First-principles data

| formula | space group | case | functional | remark | result | lab value |
|---|---|---|---|---|---|---|
| Co2MoTa | Cmmm | +1.2% shear, axes [001] and [100] | DFT-PBEsol | - | minimum optical phonon frequency ω_min at the Γ point (imaginary modes negative) 65.12 cm^-1 | - |
| t-Se | - | uniaxial ε_[1-100] = -4.5%, ε⊥ = 0 | PET-OMAD-S+D3(BJ) (machine-learned potential) | - | minimum optical phonon frequency ω_min at the Γ point (imaginary modes negative) 118.1 cm^-1 | - |
| Hg3MgS2Se2 | Cm | - | PET-OMAD-S (machine-learned potential) | - | minimum optical phonon frequency ω_min at the Γ point (imaginary modes negative) 19.06 cm^-1 | - |
| CdHgSTe | P3m1 | -1% biaxial strain in the (0001) plane | SevenNet-l3i5 (machine-learned potential) | - | minimum optical phonon frequency ω_min at the Γ point (imaginary modes negative) 24.79 cm^-1 | - |
| NaLaZr2O6 | Imm2 | +3.6% biaxial strain in the (001) plane, other dimensions held | DFT-PBEsol | - | minimum optical phonon frequency ω_min at the Γ point (imaginary modes negative) -58.27 cm^-1 | - |
| Cu2SnGeO6 | R3 | - | PET-OMat-S (machine-learned potential) | - | minimum optical phonon frequency ω_min at the Γ point (imaginary modes negative) 106.7 cm^-1 | - |
| CdI2-type HfS2 | - | - | PBE+D3(BJ) | - | minimum optical phonon frequency ω_min at the Γ point (imaginary modes negative) 152.5 cm^-1; mean clamped-ion dielectric constant 9.031; directionally averaged long-wavelength refractive index 3.005 | electronic permittivity = 6.2 (in the basal plane), refractive index = 2.49 |
| Be3MgO4 | I-42m | - | DFT-PBE | - | minimum optical phonon frequency ω_min at the Γ point (imaginary modes negative) 338.1 cm^-1 | - |
| SnInTe2 | P4/mmm | +1% biaxial strain parallel to (001), zero out-of-plane strain | DFT (LDA) | - | minimum optical phonon frequency ω_min at the Γ point (imaginary modes negative) 32.60 cm^-1 | - |
| LuLaO3 | P3m1 | under biaxial strain of -1.6% in the (0001) plane | SevenNet-0 (machine-learned potential) | - | minimum optical phonon frequency ω_min at the Γ point (imaginary modes negative) 89.84 cm^-1 | - |
| BaHF | F-43m | - | DFT (LDA) | - | minimum optical phonon frequency ω_min at the Γ point (imaginary modes negative) 196.8 cm^-1; mean clamped-ion dielectric constant 3.031; directionally averaged long-wavelength refractive index 1.741; birefringence (ne − no) 0.000 | - |
| Zn4Ca7BaS12 | Pm | - | PET-OMat-S (machine-learned potential) | - | minimum optical phonon frequency ω_min at the Γ point (imaginary modes negative) 40.63 cm^-1 | - |
| GaN | - | - | PBE+D3 | - | minimum optical phonon frequency ω_min at the Γ point (imaginary modes negative) 142.3 cm^-1 | - |
| Ga2Mo | P63/mmc | - | PET-MAD-S 1.6 (machine-learned potential) | - | minimum optical phonon frequency ω_min at the Γ point (imaginary modes negative) -95.01 cm^-1 | - |
| Mg2BaPAs | P4mm | - | PET-OMat-S+D3(BJ) (machine-learned potential) | - | minimum optical phonon frequency ω_min at the Γ point (imaginary modes negative) 75.53 cm^-1 | - |
| TcO3 | Pm-3m | - | DFT-PBE | - | minimum optical phonon frequency ω_min at the Γ point (imaginary modes negative) 272.6 cm^-1 | - |
| InHg | R-3m | under biaxial strain of +1.2% in the (0001) plane | DFT-r2SCAN | doubtful: the k-mesh, or the interpolation on it, may be too coarse | minimum optical phonon frequency ω_min at the Γ point (imaginary modes negative) 64.21 cm^-1 | - |
| L12 Al3Sc | - | - | DFT-PBE | - | minimum optical phonon frequency ω_min at the Γ point (imaginary modes negative) 231.3 cm^-1 | - |
| ScN | P63mc | on the lattice of InN | BLYP | - | minimum optical phonon frequency ω_min at the Γ point (imaginary modes negative) 169.4 cm^-1 | - |
| AlCu2ScO4 | P-3m1 | - | MACE-MPA-0 (machine-learned potential) | - | minimum optical phonon frequency ω_min at the Γ point (imaginary modes negative) 58.92 cm^-1 | - |
| PbGe7 | I-42m | - | GFN1-xTB (tight binding) | - | minimum optical phonon frequency ω_min at the Γ point (imaginary modes negative) 46.27 cm^-1 | - |
| ordered Sn0.625Si0.375 | P3m1 | - | MACE-MPA-0 (machine-learned potential) | - | minimum optical phonon frequency ω_min at the Γ point (imaginary modes negative) 17.11 cm^-1 | - |
| zinc-blende InN | - | under biaxial strain of -0.8% in the (001) plane | DFT-PBE | - | minimum optical phonon frequency ω_min at the Γ point (imaginary modes negative) 436.6 cm^-1 | - |
| PtHfSi | F-43m | - | rVV10 | - | minimum optical phonon frequency ω_min at the Γ point (imaginary modes negative) 174.8 cm^-1 | - |
| ordered In0.5Ga0.5S | - | 2D slab | PET-OMAD-S+D3(BJ) (machine-learned potential) | - | minimum optical phonon frequency ω_min at the Γ point (imaginary modes negative) 51.27 cm^-1 | - |
| SiSn | Pmma | -1.2% biaxial strain in the (100) plane | PET-MAD-S 1.6 (machine-learned potential) | - | minimum optical phonon frequency ω_min at the Γ point (imaginary modes negative) 75.82 cm^-1 | - |
| InB2N3 | Cmc21 | under biaxial strain of -1.5% in the (100) plane | PET-OMAD-S (machine-learned potential) | - | minimum optical phonon frequency ω_min at the Γ point (imaginary modes negative) 94.42 cm^-1 | - |
| MoHf3N4 | Cmmm | - | DFT-PBEsol | - | minimum optical phonon frequency ω_min at the Γ point (imaginary modes negative) -37.21 cm^-1 | - |
| Be3C2Ge | P63/mmc | - | PET-OMat-S (machine-learned potential) | - | minimum optical phonon frequency ω_min at the Γ point (imaginary modes negative) -279.5 cm^-1 | - |
| Zr2ScKO6 | P4/mmm | - | MACE-MPA-0 (machine-learned potential) | - | minimum optical phonon frequency ω_min at the Γ point (imaginary modes negative) -315.2 cm^-1 | - |
| GaYScN3 | P3m1 | - | DFT-PBEsol | - | minimum optical phonon frequency ω_min at the Γ point (imaginary modes negative) 93.56 cm^-1; mean clamped-ion dielectric constant 9.800; directionally averaged long-wavelength refractive index 3.131 | - |
| CuAu-I ordered Ga0.5In0.5As | - | +1% biaxial strain parallel to (001), zero out-of-plane strain | PET-OMat-S (machine-learned potential) | - | minimum optical phonon frequency ω_min at the Γ point (imaginary modes negative) 55.75 cm^-1 | - |